Computed values

Crystal & Symmetry & measured & Functional & Computed Eg [eV] \\
\hline
silica (SiO₂) & I-42d, No. 122 & SiO2 (phase not stated): band gap = 9.0 eV (indirect) & r2SCAN & 6.56 \\
Ag₂BaGeSe₄ & I222, No. 23 & band gap = 1.57 eV (orthorhombic) & HSE06 & 1.05 \\
Rb₂Sr₄PbBi₂ & I4/mmm, No. 139 & - & HSE06 & 0.74 \\
hafnium oxide (HfO₂) & Pca2₁, No. 29 & HfO2 (phase not stated): band gap = 5.5 eV (approximate) & PBE0 & 6.85 \\
Tl₂CdGeS₄ & I-42m, No. 121 & - & HSE06 & 1.47 \\
C₂P₈S₈ & P-1, No. 2 & - & r²SCAN+D4 & 1.90 \\
Na₂Cu₄S₃ & C2/m, No. 12 & - & r2SCAN & 0.12 \\
K₃NaBe₂F₈ & P-3m1, No. 164 & - & r2SCAN & 7.94 \\
Cs₃I₂Cl₃ & P4/mmm, No. 123 & - & HSE06 & 3.14 \\
Hf₂VAl₃ & P6₃/mmc, No. 194 & - & r2SCAN & 0.00 \\
BiPtSe & P2₁3, No. 198 & BiPtSe (pyrite type): band gap = 0 eV (a metal, no gap) & HSE06 & 0.00 \\
AlO(OH) & Pmn21 & - & r²SCAN0 & 9.42 \\
K2PdCl4 & I4/mmm & K2PdCl4 (P4/mmm): optical gap = 1.83 eV (single crystal, 8 K, optical absorption) & HSE06 & 3.22 \\
InSiI5 & Cmme & - & r²SCAN+rVV10 & 1.55 \\
Co2NiPt & I-4 & - & r2SCAN & 0.00 \\
kononovite (NaMg(SO₄)F) & - & - & DD-r²SCANH & 10.84 \\
CsGaTe₂ & C2/c, No. 15 & - & HSE06 & 2.28 \\
Y₂Co₃Al & P6₃/mmc, No. 194 & - & r2SCAN & 0.00 \\
Cs3BP2 & C2/c & - & PBE & 1.69 \\
Sr₂CrRuO₆ & Cmc2₁, No. 36 & - & r2SCAN & 0.78 \\
MnSnF₆ & R-3, No. 148 & - & r²SCAN+U+rVV10 & 2.92 \\
beta-BaCu₂S₂ & - & BaCu2S2 (α, Pnma): band gap = 2.3 eV & HSEsol & 1.31 \\
La4Al5Si3H4 & Pmm2 & - & PBE & 0.00 \\
antifluorite silver telluride & - & Ag2Te (P21/c): band gap = 0.05 eV & r²SCAN+rVV10 & 0.00 \\
magnesium hexafluorosilicate (MgSiF₆) & P312, No. 149 & - & r²SCAN0 & 12.01 \\
orthorhombic perovskite cesium europium bromide & - & optical gap = 2.9 eV (powder, diffuse reflectance) & PBE & 0.86 \\
Rb2TiTeS2 & C2/m & - & HSEsol & 1.69 \\
RbInH₂ & I4₁/amd, No. 141 & - & DD-r²SCANH with spin-orbit coupling & 1.33 \\
4H-indium phosphide & - & InP (phase not stated): band gap = 1.34 eV (direct, optical) & DD-r²SCANH with spin-orbit coupling & 1.51 \\
Y₂SbS₃I₃ & P2₁/m, No. 11 & - & HSE06 & 2.34 \\
calcium magnesium silicide (CaMgSi) & Pnma, No. 62 & band gap = 0.26 eV (photoemission) & DD-r²SCANH & 0.37 \\
Be₂ZnAs₂ & P-3m1, No. 164 & - & HSE06 & 0.00 \\